AuGaBr4 in Cmmm by r²SCAN+rVV10 -> mean density of states in a window of roughly ±0.2 eV centred on EF 0.146 states/eV per atom
Ba2Fe4P3Br3 in Amm2 by PBE -> calculated bandgap energy 0.00 eV
RhIr3O8 in P2/m by vdW-DF2 -> formation energy per atom -1.15 eV/atom
PtPb in P63/mmc by LAK -> mean density of states in a window of roughly ±0.2 eV centred on EF 0.459 states/eV per atom, average Fermi velocity 8.602 10⁵ m/s
ordered InOCl0.5Br0.5 in Pmm2, +1.5% shear, axes [100] and [001] by PBE+D3(BJ) -> minimum optical phonon frequency ω_min at the Γ point (imaginary modes negative) 51.97 cm-1, average high-frequency dielectric constant 3.947
YNbO4 in P2/c, +2% biaxial strain in the (010) plane by PBEsol -> calculated bandgap energy 3.37 eV; vs measured: unstrained YNbO4 (C2/c): band gap = 4.1 eV (powder, absorption edge and luminescence excitation)
LiPbH3 in Pm-3m by PBEsol -> calculated bandgap energy 0.00 eV
NbNi3 in Pmmn, (001) biaxial strain, ε = -2% by PET-MAD-S 1.6 (machine-learned potential) -> total energy per atom referenced to zero strain 10.97 meV per atom, ⟨σ∥⟩ (tension positive) -7.562 GPa
ZrVMn in Imma by LDA (VWN) -> mean density of states in a window of roughly ±0.2 eV centred on EF 0.861 states/eV per atom
ordered W0.25Mo0.75S1.25Se0.75 in Pm, uniaxial [010] strain of +3% by PBE+D3(BJ) -> calculated Eg (direct) 1.328 eV
1T-LiTiS2 in P-3m1 by PBE (remark: doubtful: it includes the strain energy of another functional's geometry) -> formation energy per atom -1.53 eV/atom
1T-TiSe2 in P-3m1 by vdW-DF-C09 -> minimum optical phonon frequency ω_min at the Γ point (imaginary modes negative) 142.4 cm-1
RbO4Cl in F-43m by HSE06 -> calculated Eg (direct) 6.988 eV
monoclinic WO3 in P21/c, uniaxial [010] strain of +1% by PBEsol -> atomic volume 13.7 Å^3/atom; vs measured: unstrained WO3 (P21/c): volume = 13.22 Å³/atom (diffraction)
LiAgF2 in R-3m, uniaxial strain ∥ [1-100]: -3%, transverse dimensions constant by PBE -> conduction-band effective mass 1.05 m_0
B1 YSb by PW91 -> mean density of states in a window of roughly ±0.2 eV centred on EF 0.143 states/eV per atom
NaHS in P21/m by HSE06@PBE -> calculated bandgap energy 4.35 eV
perovskite-type RbNbO3 in Amm2 by LDA (remark: doubtful: it includes the strain energy of another functional's geometry) -> formation energy per atom -2.83 eV/atom
TiTaW6 in Pmmm, -0.8% biaxial strain in the (001) plane by WC -> mean density of states in a window of roughly ±0.2 eV centred on EF 0.496 states/eV per atom
SrRuSe3 in Pm-3m by SevenNet-l3i5 (machine-learned potential) (remark: without LO-TO splitting) -> top zone-centre optical mode 176 cm-1
Ge2BiSbTe5 in P1, P1-type order, 56% pairs of dissimilar atoms by PBE0 -> calculated bandgap energy 1.07 eV
NiO in R-3m by AM05 -> highest spin moment of any atom 1.243 μ_B; vs measured: ordered moment = 2 μB (rhombohedral, for Ni, neutron diffraction)
Nd2MnO4 in Fmmm by r2SCAN (remark: doubtful: it includes the strain energy of another functional's geometry) -> formation energy per atom -3.06 eV/atom
Pb7Bi4Se13 in C2/m, uniaxial [100] strain of -0.5% by LDA -> conduction-band effective mass 0.12 m_0
GeSiCSn in Pmn21, uniaxial [100] strain of -3% by PBEsol -> a-axis length 3.006 Å, length of lattice vector b 8.563 Å, cell length c 5.114 Å, ρ_calc 5.838 g/cm^3, mean nearest-neighbour (NN) spacing 2.137 Å, minimum first-shell coordination distance d_min of Si 1.856 Å
IrCuAl2 in P4/mmm by PBE -> atomic volume 13.5 Å^3/atom
Pd3In5Al in P3m1 by MACE-MPA-0 (machine-learned potential) -> minimum optical phonon frequency ω_min at the Γ point (imaginary modes negative) 39.68 cm-1
HfMoS4 in P-6m2 by revTPSS (remark: doubtful) -> mean density of states in a window of roughly ±0.2 eV centred on EF 0.150 states/eV per atom
Cd5ZnO6 in P-3m1, at 20 GPa by r2SCAN -> a-axis length 3.168 Å, cell length c 15.70 Å, ρ_calc 8.805 g/cm^3, mean nearest-neighbour (NN) spacing 2.235 Å, minimum first-shell coordination distance d_min of Zn 2.124 Å, longest Zn bond length in the first coordination shell 2.124 Å
ilmenite-type MnSnO3 in R-3, at 9 GPa by PBEsol -> a-axis length 5.301 Å, cell length c 13.99 Å, ρ_calc 6.487 g/cm^3, mean nearest-neighbour (NN) spacing 2.032 Å, minimum first-shell coordination distance d_min of Mn 2.060 Å, longest Mn bond length in the first coordination shell 2.261 Å; vs measured: MnSnO3 (R-3) at ambient pressure: a = 5.359, c = 14.505 Å (diffraction)
ordered TlGaS0.25Se1.75 in Pm, (001) biaxial strain, ε = +3% by r²SCAN+rVV10 -> total energy per atom referenced to zero strain 11.89 meV per atom, ⟨σ∥⟩ (tension positive) 2.189 GPa
Mg2ScGa3O8 in Cm, -1.5% biaxial strain in the (001) plane by MACE-MPA-0+D3(BJ) (machine-learned potential) -> total energy per atom referenced to zero strain 3.186 meV per atom, ⟨σ∥⟩ (tension positive) -3.143 GPa